Calculated properties

rhombohedral SbFeO3 in R3m, #160 by DFT-PBE => lattice constant a 5.680 Å, lattice constant c 7.235 Å
thortveitite-type Y2Si2O7 by PET-OMat-S (machine-learned potential) => volume 13 Å³/atom [observed: volume = 12.92 Å³/atom (280 K, diffraction)]
Mg3Br4Cl2, sheet by r²SCAN+D3(BJ) => electron affinity 1.8 eV
tetragonal GaAl2As3 in I-4m2, #119, (100) surface plane, 6.0 Å slab by DFT-PBEsol => mean distance to the nearest neighbour 2.452 Å, distance between the film's outermost nuclei 4.517 Å, shortest distance between two atoms 2.435 Å
orthorhombic TiB in Pnma, #62, (001) surface plane, 6.7 Å slab by rev-vdW-DF2 => density of states within about 0.2 eV of the Fermi level 0.785 states/eV per atom
MgV2O6 in C2/m by PET-MAD-S 1.6 (machine-learned potential) => volume 11 Å³/atom [observed: volume = 11.28 Å³/atom (diffraction)]
monoclinic HfZrO4 in P21/m, #11 by DFT (LDA) => volume 11 Å³/atom
triclinic Al5InP2As3Sb in P1, #1 by PET-MAD-S 1.6 (machine-learned potential) => volume 24 Å³/atom
rhombohedral Al2NP in R3m, #160, (11-20) surface plane, 3.4 Å slab by PET-OMat-S+D3(BJ) (machine-learned potential) => surface energy 0.7 J/m2
cinnabar-type CdTe by PBE0 => computed widest gap near the Fermi level 1.617 eV, computed gap between filled and empty levels 1.617 eV [observed: CdTe (cubic, F-43m): band gap = 1.45 eV]
tetragonal LiCoAs in P4/nmm, #129 by DFT-PBEsol => lattice constant a 3.691 Å, lattice constant c 6.068 Å
TiGa3, (100) film, about 8 Å thick, with Ge for the outermost Ga by DFT-PBE => work function 4.3 eV
Hg3Cd2SeTe4 in Cm by DFT-PBE => formation energy -0.3 eV/atom
rhombohedral ScGaAl2S6 in R3, #146, Zn atom occupying an Al lattice site (ZnAl) (site 2 of 2), on 1 of 6 sublattice sites by DFT-PBE => substitution energy 2.4 eV
MgZnO2 in R-3m, (11-20) surface, 6.0 Å film by DFT-PBEsol => ionization potential 4.9 eV
BN in F-43m, (110) surface, 7.6 Å film by vdW-DF-cx => electron affinity 4.2 eV [observed: BN (cubic, F-43m): electron affinity = -0.3 eV]